First-principles data

[BEEF-vdW] α-niobium(IV) oxide (space group I41/a): theoretical lowest direct bandgap = 0.66 eV
[HSE06+D3] NaInSe2 (space group R-3m): formation energy = -1.0 eV/atom
[PBE+D3] α-lanthanum(III) sulfide: V/N = 24 Å³ per atom; vs experiment: volume 25.78 Å³/atom (diffraction)
[MS2] Nb3Se5Cl7 (space group P21/m): formation energy = -1.1 eV/atom
[DFT-PBE] CaTi2O4-type magnesium chromite: B_0 = 183 GPa; vs experiment: bulk modulus 185.4 GPa (with its pressure derivative fixed at 4, by x-ray diffraction under pressure)
[RPA] cubic Laves phase NbCo2, with r2SCAN cell and atomic positions: crystal cohesive energy = 5.17 eV/atom
[HSE06+D3] tetragonal cerium dicarbide (space group I4/mmm): spin moment per Ce atom = 0.93 μ_B; vs experiment: ordered moment 1.74 μB (for Ce, 5 K, neutron powder diffraction)
[rVV10] CsCuS6 (space group P-1): formation energy = -0.4 eV/atom
[DFT (r2SCAN)] chalcopyrite ZGP (space group I-42d): formation energy = -0.3 eV/atom; vs experiment: formation enthalpy -96.7 kJ/mol
[DFT-PBE] alpha-aluminum oxide hydroxide: V/N = 8 Å³ per atom; vs experiment: volume 7.38 Å³/atom (diffraction)
[r²SCANh] SnP2S6 (space group R3): V/N = 24 Å³ per atom
[DFT (r2SCAN)] dilithium metasilicate (space group Cmc21): formation energy = -2.7 eV/atom; vs experiment: formation enthalpy -1649 kJ/mol (298 K, Kubaschewski's thermochemical tables)
[r²SCAN+D3] zinc-blende boron monophosphide (space group F-43m) (remark: of the electrons alone, at long wavelengths): refractive index (RI) = 2.96, optical birefringence = 0.000; vs experiment: refractive index 3.32 (at 488 nm, 298 K, Brewster angle)
[r²SCAN+U+rVV10] titanium(II) bromide (space group P-3m1): formation energy = -1.5 eV/atom; vs experiment: formation enthalpy -402 kJ/mol (298 K)
[DFT-PBE] CaMg2 (space group P63/mmc): formation energy = -0.1 eV/atom; vs experiment: formation enthalpy -42 kJ/mol (C14 Laves)
[r²SCAN-L] WTe2 (space group Pmn21): unit-cell parameter a = 3.529 Å, unit cell dimension b = 6.314 Å, lattice parameter c = 15.083 Å; vs experiment: a = 3.496, b = 6.282, c = 14.073 Å (orthorhombic Td, earlier experimental lattice parameter, on the paper's own axes)